Calculated properties

| Compound | Symmetry | Case | Theory | Remark | Result | experimental value |
|---|---|---|---|---|---|---|
| LuCaS2 | No. 194 | - | PET-OMAD-S (machine-learned potential) | - | ΔE_f -1.9 eV per atom | - |
| Ag2AuCo | No. 160 | - | MACE-MPA-0 (machine-learned potential) | - | Hill shear modulus 31.77 GPa; Hill Young's modulus E_H 86.90 GPa; single-crystal elastic constant C11 169.3 GPa; single-crystal elastic constant C12 96.44 GPa; single-crystal elastic constant C13 71.51 GPa; single-crystal elastic constant C33 167.8 GPa | - |
| LiCo2GaSe4 | I-42m | - | WC | - | maximum site-projected spin moment 2.183 Bohr magnetons | - |
| Ti3O4 | No. 139 | - | HSE06 | - | volume per atom 10 A^3/atom | - |
| SiO2 | No. 122 | uniaxial strain ε = +2% along [110] | HSE06 | - | calculated VBM–CBM gap 7.5 eV | unstrained SiO2 (amorphous, fused silica): band gap 9.0 eV (298 K) |
| AlGa3AsSb2P | No. 6 | - | AM05 | doubtful | m_e* 0.06 m_0 | - |
| MgCd3S3Se | P3m1 | - | r2SCAN | - | static dielectric constant ε_0 8 | - |
| K2OsO2Br4 | I4/mmm | - | PBEsol | - | ΔE_f -1.2 eV per atom | - |
| Ti2Hf2CN2 | No. 44 | - | PBEsol | - | ΔE_f -1.4 eV per atom | - |
| NbAlO4 | No. 109 | under +1.5% shear between [001] and [100] | HSE06 | - | calculated VBM–CBM gap 3.8 eV | - |
| Li2Ba2ZrS5 | C2/m | +1% biaxial strain in the (001) plane, other dimensions held | GW (G₀W₀@r²SCAN) | - | calculated lowest direct band-gap energy E_dir 2.684 eV | - |
| α-Li2O | - | - | PBEsol | - | calculated VBM–CBM gap 4.9 eV | band gap 8.0 eV |
| TaScCaBaO6 | No. 216 | - | PBEsol | - | max. Γ phonon freq. (computed cell) 853.2 cm-1 | - |
| monoclinic TaInO4 | - | (001) plane strained biaxially by +1% | PBEsol | without LO-TO splitting | highest-frequency Γ mode without LO–TO splitting 789 cm-1 | unstrained TaInO4 (P2/c): highest zone-centre phonon 829 cm⁻¹ (powder, Raman scattering) |
| PtFe2Mn | No. 139 | - | PBEsol | not the ground state | single-crystal elastic constant C33 255.1 GPa; single-crystal elastic constant C44 77.43 GPa; maximum site-projected spin moment 3.108 Bohr magnetons | - |
| InRbCs2I4 | No. 10 | - | PBEsol | doubtful | m_e* 0.52 m_0 | - |